DFT results

crystal	space group	system	theory	remark	result	experiment
monoclinic Cr₂F₅	C2/c, No. 15	under uniaxial strain of -1.5% in the [010] direction	GGA-PBE	-	cell length a 8.072 angstrom; lattice parameter b 7.404 angstrom; c 7.221 angstrom; theoretical density 3.588 g cm⁻³; avg. NN distance r_NN 1.935 angstrom; minimum first-shell coordination distance d_min of Cr 1.912 angstrom	Cr2F5 (C2/c): a = 7.773, b = 7.54, c = 7.44 Å (single crystal, 295 K, single-crystal diffraction, on the paper's own axes)
HfNbO4	I41/a	-	MACE-MPA-0 (machine-learned potential)	-	wavenumber of the lowest-lying optical phonon at the Brillouin zone centre (negative if imaginary) 34.27 cm-1	-
CsCl-type ScAl	-	-	PBEsol+SOC	-	mean density of states in a window of roughly ±0.2 eV centred on E_F 0.398 states/eV per atom; avg. Fermi velocity v_F 4.531 10⁵ m/s	-
orthorhombic ScNiB₄	Pbam, No. 55	-	GGA-PBE	-	highest spin magnetic moment among all atomic sites 0.000 μ_B	-
monoclinic Mg₂Cd₂Se₃Te	Cm, No. 8	-	GGA-PBE	-	cell length a 14.59 angstrom; lattice parameter b 4.404 angstrom; c 7.579 angstrom; theoretical density 4.423 g cm⁻³; avg. NN distance r_NN 2.647 angstrom; cell angle beta (conventional cell) 100.4 deg	-
tetragonal CrN	I4/mmm, No. 139	biaxially strained by +1.2% in the (001) plane	PW91	-	highest spin magnetic moment among all atomic sites 2.031 μ_B	unstrained CrN (orthorhombic antiferromagnetic, Pnma): ordered moment = 2.36 μB (for Cr, neutron diffraction)
Sb4S3SeTe2	-	sheet, -1.2% uniaxial strain in its plane, at right angles to a shortest lattice vector	HSE06@PBE	-	theoretical band gap E_g 1.15 eV	-
tetragonal LaAsO₄	I4₁/amd, No. 141	16 GPa	HSE06+D3(BJ)-ATM	-	theoretical E_g (direct) 6.584 eV	-
tetragonal Zn₄GeSiO₈	I4̄, No. 82	under uniaxial strain of +1.5% in the [001] direction	GGA-PBEsol	-	cell length a 7.033 angstrom; c 6.629 angstrom; theoretical density 4.965 g cm⁻³; avg. NN distance r_NN 1.777 angstrom; minimum first-shell coordination distance d_min of O 1.651 angstrom; longest O bond length in the first coordination shell 1.957 angstrom	-
Pb3As2O8	C2	-	GGA-PBE	-	theoretical E_g (direct) 3.449 eV	-
cubic TiGe	F4̄3m, No. 216	-	GGA-PBE	-	heat of formation 0.42 eV/atom	-
Co7Ir3	P3m1	-	GGA-PBEsol	-	theoretical band gap E_g 0.00 eV	-
monoclinic SiC	Cm, No. 8	under uniaxial strain of +1.6% in the [010] direction	GGA-PBEsol	-	theoretical band gap E_g 0.00 eV	unstrained SiC (6H, P63mc): band gap = 3.02 eV
orthorhombic ZnPtO₃	Cmcm, No. 63	4 GPa	rev-vdW-DF2	-	theoretical band gap E_g 1.11 eV	-
AuSbAsCl	P3m1	at 6 GPa	r2SCAN+rVV10	-	mean density of states in a window of roughly ±0.4 eV centred on E_F 0.369 states/eV per atom	-
V₅B₂Si T2 phase	-	under uniaxial strain of +3% in the [110] direction	GGA-PBEsol	-	volume 11.2 Å3/atom	unstrained V5B2Si (I4/mcm): volume = 11.38 Å³/atom (diffraction)
cubic Rb₄SnS₄	P4̄3m, No. 215	-	GGA-PBEsol	-	static k value 8.7	-
CdZnS2	P3m1	+1% biaxial strain in the (0001) plane	Stillinger-Weber (force field)	-	strain energy E_s 2.129 meV atom⁻¹; average in-plane stress (tensile positive) 1.523 GPa	-
monoclinic HgZn₇SeTe₇	Pm, No. 6	-	GGA-PBEsol	-	orientationally averaged effective hole mass (harmonic average) 0.183 m₀	-
monoclinic ZrCl₄	P2/c, No. 13	under uniaxial strain of -3% in the [010] direction	PBE+D3(BJ)	-	volume 27.1 Å3/atom	unstrained ZrCl4 (P2/c): volume = 27.82 Å³/atom (diffraction)
rhombohedral CuZr	R3̄m, No. 166	-	PET-MAD-S 1.6 (machine-learned potential)	doubtful: it relaxed to a cell whose proportions differ from the given one's by over 8%	total-energy difference E − E_Cm 330.9 meV atom⁻¹	-
WNbS3Te	P-6m2	-	vdW-DF-cx	doubtful	mean density of states in a window of roughly ±0.4 eV centred on E_F 0.399 states/eV per atom	-
orthorhombic In₂Ga₂AsSb₃	Imm2, No. 44	0.5 GPa	GGA-PBE	-	theoretical band gap E_g 0.00 eV	-
L12 Ni₃Mn	Pm3̄m, No. 221	-	r²SCAN	-	magnetic moment 1.39 μ_B/atom	saturation moment per atom = 1.02 μB (Cu3Au type (L1_2))